Simulation summary

As measured, AgSbS2 (phase not stated) has a density of 5.2 g/cm³. DFT-PBE gives AgSbS2 (R-3m) a crystal density of 5.665 g/cm³, a ⟨dNN⟩ of 2.780 Å, a cell parameter a of 3.965 Å, a cell length c of 18.97 Å and a mean distance between the silver site and the 4 closest atoms of 2.778 Å.
Experimentally, CsPbF3 (Pm-3m) has a volume of 22.12 Å³/atom (diffraction). DFT-PBEsol predicts that cubic CsPbF3 (Pm-3m) has an atomic volume of 22.2 Å³/atom.
HSE06@PBE predicts that a 2D sheet of Ge2PBr has a conduction band minimum below the vacuum level of 4.06 eV.
DFT-PBEsol predicts that Hg5S3SeTe (R3m) (-3% biaxial strain in the (0001) plane) has an atomic volume of 27.0 Å³/atom.
Experiment gives unstrained Na3SbO4 (P2/c) a volume of 12.21 Å³/atom (diffraction). PW91 predicts that Na3SbO4 (P-43n) ((111) plane strained biaxially by -1%) has an atomic volume of 15.8 Å³/atom.
RPBE gives NiCu2 (Fm-3m) (remark: without LO-TO splitting) a highest Γ-point phonon frequency of 241 1/cm.
PBE+D3(BJ) predicts that Na2Cd3Te4 (P-43m) has an atomic volume of 33.0 Å³/atom.
DFT-PBE predicts that TiAg (Pm-3m) (same cell size and shape as LuAg) has a net magnetic moment μ of 0.65 μB per atom.